DFT results

Within HSE, a sheet of BiSb3Te6 (Pm, #6) (2 layers thick) is found to have an electron affinity of 4.22 eV.
The (110) facet of chalcopyrite InAgSe2 (d_slab = 8.6 Å) was studied in DFT-LDA, where its electron affinity equals 4.68 eV.
Within PBEsol+D3, the (110) facet of AlN (F-43m, #216) (d_slab = 6.2 Å) is found to have an electron affinity of 3.33 eV. In experiments on AlN (P63mc), the electron affinity is 1.9 eV.
The (0001) facet of hexagonal LaCl3 (d_slab = 6.6 Å) was studied in HSE, where its electron affinity equals 2.46 eV.
The (100) surface of SnGeSi (Ima2) (4.1 Å film, hydrogen-capped) was studied in r²SCAN, where its electron affinity equals 3.01 eV.
The (100) facet of TaYO4 (I-4m2, #119) (d_slab = 8.0 Å) was studied in SCAN, where its electron affinity equals 2.92 eV.
Within HSE, the (11-20) facet of SnMgCS (R3m, #160) (d_slab = 3.8 Å) is found to have an electron affinity of 4.05 eV.
A sheet of GeSe was studied in DFT-LDA, where its electron affinity equals 3.53 eV.
The (100) facet of Al2GaAs3 (I-4m2, #119) (d_slab = 4.0 Å) was studied in GGA-PBE, where its electron affinity equals 3.71 eV.
A sheet of GeSb2Se4 (R3m, #160) (thickness 1 layer) was studied in AM05 (remark: doubtful), where its electron affinity equals 4.73 eV.
The (010) facet of Al2GaP2As (Imm2, #44) (d_slab = 9.8 Å) was studied in r²SCAN, where its electron affinity equals 4.46 eV.
The (001) facet of monoclinic Li2CO3 (d_slab = 5.8 Å) was studied in GGA-PBEsol, where its electron affinity equals 0.88 eV.
A neutral Te vacancy in a sheet of InTe (36-atom cell) was studied in GGA-PBEsol, where its electron affinity equals 4.60 eV.
A neutral Te-site vacancy (next to 2 Bi and 1 Sb) in a sheet of BiSbSeTe2 (20 atoms/cell) was studied in GGA-PBEsol, where its electron affinity equals 4.29 eV.
A (100) film of RbC2N3 (approximately 9 Å thick, with P on the outermost N sites) was studied in DFT-LDA, where its electron affinity equals 2.38 eV.
The (0001) facet of ilmenite-type SnCdO3 (d_slab = 15.0 Å) was studied in GGA-PBEsol, where its electron affinity equals 4.97 eV.
Within PBEsol+D3(BJ), a sheet of Sb2Te3 (R-3m) (1 layer) is found to have an electron affinity of 4.05 eV.
The (010) facet of ordered Mg0.25Zn0.75O (Cm, #8) (d_slab = 8.1 Å) was studied in PBE+D3(BJ), where its electron affinity equals 4.19 eV.
Within PBE+D3(BJ), the (10-10) facet of hexagonal ZnTe (P63mc, #186) (d_slab = 3.7 Å) is found to have an electron affinity of 3.10 eV. In experiments on ZnTe (F-43m), the electron affinity is 3.5 eV (approximate value).
Within GGA-PBEsol, the (11-20) surface of SrAlGeH (P3m1) (4.2 Å film) is found to have an electron affinity of 3.28 eV.
The (001) facet of TiO2(B) (d_slab = 19.0 Å) was studied in GGA-PBE, where its electron affinity equals 4.40 eV. As measured, TiO2 (phase not stated) has an electron affinity of 4.2 eV (approximate, solar cell photoanode).
Within revTPSS, the (110) surface of rock-salt CaSe (Fm-3m) (4.2 Å film) is found to have an electron affinity of 2.10 eV. In the lab, CaSe (Fm-3m) shows an electron affinity of 2.32 eV (temperature dependence of conductivity and thermionic emission).
Within GGA-PBE, a sheet of PtTe2 is found to have an electron affinity of 4.03 eV.
Within BLYP, the (11-20) facet of SnPb4S2Te3 (R-3m, #166) (d_slab = 8.8 Å) is found to have an electron affinity of 3.37 eV.